Simulation summary

Q: What does r2SCAN and r2SCAN+rVV10 give for AgC12N2H8Cl in C2?
A: The frequency of the highest polar LO mode is 3163 cm⁻¹.

Q: What does HSE06 with spin–orbit coupling give for CuAlZrS4 (copper aluminum zirconium sulfide) in Imma?
A: The S_a (undoped, 600 K) is -321 uV/K, the S_a (undoped, 900 K) is -218 uV/K, the intrinsic S_bb(600 K) is -239 uV/K, the intrinsic S_bb(900 K) is -152 uV/K, the Seebeck coefficient along c at zero doping and T = 600 K is 90 uV/K and the Seebeck coefficient along c at zero doping and T = 900 K is 146 uV/K.

Q: What does r²SCAN give for sodium persulphate (Na2S2O8) in P-1?
A: The average on-site IFC (Na) is 43 N/m, the average on-site IFC (S) is 1271 N/m and the average on-site IFC (O) is 376 N/m.

Task: estimate the r2SCAN and HSE06 result for Mg2MnN3 in Cmc21.
Answer: strongest IR peak position 726 cm⁻¹, maximum IR mode intensity 1929 km/mol, total integrated IR intensity 7092 km/mol and frequency of the highest polar LO mode 895 cm⁻¹

Task: estimate the r²SCAN result for nickel cobalt sulphide (NiCo2S4) in Fd-3m.
Answer: average on-site IFC (Ni) 167 N/m, average on-site IFC (Co) 191 N/m and average on-site IFC (S) 183 N/m

Task: estimate the r²SCAN result for V2B3 (vanadium boride) in Cmcm.
Answer: ħω_p 4.6 eV, root-mean-square Fermi velocity 0.41 ×10⁶ m/s, N_↑(E_F) + N_↓(E_F) 0.40 per eV per atom, dimensionless electron–phonon coupling (EPC) strength λ 0.32, transport electron-phonon coupling constant 0.33 and phonon energy ħω where cumulative λ_tr(ω) reaches λ_tr/2 37 meV

Task: estimate the r²SCAN result for CuPt-type GaInP2 (remark: without LO-TO splitting).
Answer: ω_max(Γ) 358 cm⁻¹
In experiments on GaInP2 (alloy, F-43m), the highest zone-centre phonon is 372 cm⁻¹ (infrared transmission).

Q: What does r2SCAN+U give for CoHfF6 (cobalt hafnium fluoride) in R-3?
A: The formation energy from the elements is -3.43 eV atom⁻¹.